crystal & space group & system & functional & remark & result & observed \\
\hline
Zr$_2$GaN & P6$_3$/mmc & - & r2SCANh & - & net magnetic moment μ 0.00 μB/atom & - \\
AlCl₃ & Cmcm, No. 63 & - & r²SCAN & - & ΔE$_f$ -1.62 eV atom⁻¹ & AlCl3 (C2/m): formation enthalpy -163.8 kcal/mol (298 K) \\
Cs$_{12}$Pb$_{11}$CuBr$_{24}$Cl$_{12}$ & P$\bar{1}$ & - & HSEsol & - & ΔE$_f$ -1.44 eV atom⁻¹ & - \\
CaZn$_2$N$_2$ & P$\bar{3}$m1 & - & HSE06 & - & calculated electronic band gap 1.95 eV & band gap 1.92 eV (trigonal, isostructural to CaMg2N2, ceramic, 300 K, photoluminescence) \\
CuZn2GaTe4 & I-42m & wavelength: 450, thickness: 1000, diameter: 30, bias: 2, gap: HSE06, bands: semilocal & a photodiode's simulation (drift-diffusion, with HSE06's gap and AMSET on r2SCAN's bands) & - & photodiode 3 dB bandwidth 27.71 GHz; photodiode quantum efficiency (QE) at 450 nm 100 %; bandwidth-efficiency product (BEP) 27.71 GHz; saturation current density J$_{sat}$ 2411.9 A/cm² & - \\
Cu$_3$Nb$_2$O$_8$ & P$\bar{1}$ & - & r²SCAN & the magnetic order is undecided & max. atomic moment 0.66 Bohr magnetons; spontaneous magnetization 0.08 T; ferromagnetic stabilization energy relative to the lowest competing magnetic order -9 meV per magnetic atom & ordered moment 0.89 μB (for Cu, the larger of two copper sites' moments, at 1.6 K, by neutron diffraction, on a powder) \\
rock-salt CaO & - & - & DD-r2SCANH & - & calculated electronic band gap 6.73 eV & band gap 7.03 eV \\
TcSb2 & Pnnm & - & r²SCAN & - & bulk modulus B 113 GPa & - \\
cadmium ferrite (CdFe$_2$O$_4$) & - & - & HSE06 & - & max. atomic moment 4.06 Bohr magnetons; spontaneous magnetization 0.00 T; ferromagnetic stabilization energy relative to the lowest competing magnetic order -10 meV per magnetic atom & - \\
rutile TiO$_2$ & P4$_2$/mnm & Al$_\text{i}$ defect & r²SCAN & may include the filling of a band & binding energy of an extra aluminum atom to the host lattice 1.81 eV; voltage on addition of one Al atom 0.60 V & - \\
NiV$_{15}$Si$_8$O$_{56}$ & R3 & - & HSEsol & - & calculated electronic band gap 2.12 eV & - \\
Mn2VGe & Fm-3m & - & r2SCAN+rVV10 & - & V/N 13.7 Å³/atom & - \\